First-principles data

CuAu-I-type Ga$_2$AsSb, (001) biaxial strain, ε = +2.4%
functional: DFT-LDA
E$_{strained}$ − E$_{unstrained}$: 8.268 meV atom⁻¹
average of the two in-plane principal stresses (tension taken as positive): 2.178 GPa

lanthanum yttrium aluminum oxide La$_2$YAl$_3$O$_9$ (No. 65), at a pressure of 12 GPa
functional: PET-OMat-S (machine-learned potential)
atomic volume: 10.2 Å3/atom

gold indium selenide AuInSe$_2$ (No. 140)
functional: SCAN
remark: doubtful
density of states within about 0.2 eV of the Fermi energy: 0.147 states/eV per atom

intermetallic ZrTiNi$_2$ (No. 6)
functional: DFT-LDA
remark: doubtful: it includes the strain energy of another functional's geometry
ΔH$_f$: -0.43 eV atom⁻¹

AgSb2 (P21/c)
functional: rSCAN
remark: doubtful: it includes the strain energy of another functional's geometry
ΔH$_f$: 0.07 eV atom⁻¹

anatase TiO2 (I41/amd), +1.5% biaxial strain in the (001) plane
functional: CHGNet 0.3.0 (machine-learned potential)
atomic volume: 11.8 Å3/atom
experimental value: unstrained TiO2 (I41/amd): volume = 11.36 Å³/atom (diffraction)

monoclinic MnSb2S4 (C2/m), +1.5% biaxial strain in the (001) plane, other dimensions held
functional: r2SCAN meta-GGA
net spin moment: 0.71 μ_B/atom

zirconium sulfide ZrS$_2$ (No. 205)
functional: DFT (PBEsol)
ΔH$_f$: -1.34 eV atom⁻¹
experimental value: ZrS2 (hexagonal, P-3m1): formation enthalpy = -577.4 kJ/mol (298 K)

intermetallic InCuNiSn (No. 216)
functional: DFT (PBE)
ΔH$_f$: 0.43 eV atom⁻¹

SnSi4C5 (Imm2), -0.5% biaxial strain in the (001) plane
functional: DFT (PBEsol)
remark: without LO-TO splitting
highest phonon wavenumber at q = 0 (without LO–TO splitting): 872 1/cm

intermetallic PtCu$_3$ (No. 221), fixed PtNi$_3$ cell
functional: EAM (force field)
G$_{VRH}$: 64.78 GPa
polycrystalline Young's modulus (Hill): 175.5 GPa
elastic tensor component C$_{11}$: 245.3 GPa
elastic tensor component C$_{12}$: 179.7 GPa
elastic tensor component C$_{44}$: 101.9 GPa
VRH Poisson's ratio: 0.355

SnGeSi$_4$O$_{12}$ (No. 5), (001) biaxial strain, ε = -0.8%
functional: DFT (PBEsol)
electron effective mass: 0.73 m0

magnesium zinc fluoride MgZnF$_4$ (No. 88)
functional: PET-OMat-S (machine-learned potential)
remark: without LO-TO splitting
highest phonon wavenumber at q = 0 (without LO–TO splitting): 485 1/cm

YScInN3 (Imm2)
functional: SevenNet-l3i5 (machine-learned potential)
ΔH$_f$: -1.10 eV atom⁻¹

intermetallic Fe$_2$PtPd$_2$Ni$_3$ (No. 25)
functional: EAM (force field)
lowest optical phonon frequency at Γ (imaginary shown as negative): 97.51 1/cm

FePtNi4 (P3m1)
functional: DFT (PBEsol)
net spin moment: 0.88 μ_B/atom

L10 PdPt
functional: PET-OMat-S (machine-learned potential)
lowest optical phonon frequency at Γ (imaginary shown as negative): 137.8 1/cm

intermetallic Ti$_3$TaCo$_{12}$ (No. 166), +2.4% (0001) biaxial strain, out-of-plane dimension fixed
functional: EAM (force field)
E$_{strained}$ − E$_{unstrained}$: 16.80 meV atom⁻¹
average of the two in-plane principal stresses (tension taken as positive): 8.424 GPa

niobium sulfide NbS$_2$, 2D form
functional: DFT (PBE)
remark: without LO-TO splitting
highest phonon wavenumber at q = 0 (without LO–TO splitting): 376 1/cm

Au$_2$ClI (No. 99)
functional: PBE+D3(BJ)
ΔH$_f$: 0.01 eV atom⁻¹

intermetallic TaW (No. 65), -3.6% (100) biaxial strain, out-of-plane dimension fixed
functional: DFT (PBEsol)
density of states within about 0.2 eV of the Fermi energy: 0.581 states/eV per atom
mean magnitude of the group velocity on the Fermi surface: 7.767 10⁵ m/s
E$_{strained}$ − E$_{unstrained}$: 87.46 meV atom⁻¹
average of the two in-plane principal stresses (tension taken as positive): -25.74 GPa

SnGe2SiS5 (Cm)
functional: rSCAN
remark: doubtful: it includes the strain energy of another functional's geometry
ΔH$_f$: -0.28 eV atom⁻¹

WMo2 (P-3m1), +3.6% biaxial strain in the (0001) plane, other dimensions held
functional: PET-OMat-S (machine-learned potential)
lowest optical phonon frequency at Γ (imaginary shown as negative): 154.8 1/cm

intermetallic Rh$_2$Pt (No. 155)
functional: DFT (PBEsol)
remark: doubtful
theoretical density: 15.64 g cm⁻³

Y2Sc5GaN8 (P4/mmm), +1% biaxial strain in the (001) plane
functional: DFT (PBEsol)
atomic volume: 12.0 Å3/atom

SbFeO2F2 (C2/c), at 8 GPa
functional: HSE03
calculated minimum direct band gap: 2.121 eV
largest atomic spin magnetic moment: 4.261 Bohr magnetons

intermetallic Ag$_2$CuAl$_2$ (No. 160)
functional: PET-OMat-S (machine-learned potential)
elastic tensor component C$_{44}$: 32.78 GPa
VRH Poisson's ratio: 0.339
aggregate compressional wave velocity V$_P$: 4.539 km s⁻¹
v$_t$ (polycrystal): 2.239 km s⁻¹
Debye temperature (elastic): 297.2 K

tin platinum telluride SnPtTe$_4$ (No. 10), under uniaxial strain of +2.4% in the [010] direction
functional: LAK
density of states within about 0.2 eV of the Fermi energy: 0.318 states/eV per atom

cubic K$_2$SnBr$_6$, (110) biaxial strain, ε = -0.5%
functional: RPBE
E$_{strained}$ − E$_{unstrained}$: 0.125 meV atom⁻¹
average of the two in-plane principal stresses (tension taken as positive): -0.114 GPa

sodium cadmium telluride Na$_2$Cd$_3$Te$_4$ (No. 215)
functional: DFT (PBEsol)
unit-cell parameter a: 6.708 angstrom
theoretical density: 4.917 g cm⁻³
⟨d$_{NN}$⟩: 2.893 angstrom
shortest Na–neighbor distance in the first coordination shell: 2.884 angstrom
longest Na–X distance (X = first-shell neighbor): 2.926 angstrom

In$_2$Ga$_2$SSe$_3$ (No. 156)
functional: SevenNet-0+D3(BJ) (machine-learned potential)
remark: without LO-TO splitting
highest phonon wavenumber at q = 0 (without LO–TO splitting): 265 1/cm

NaCO2 (P21/c), -0.5% uniaxial strain along [010]
functional: GLLB-SC
remark: doubtful: the differences between the cells may be largely numerical noise or rounding
electron effective mass: 4.19 m0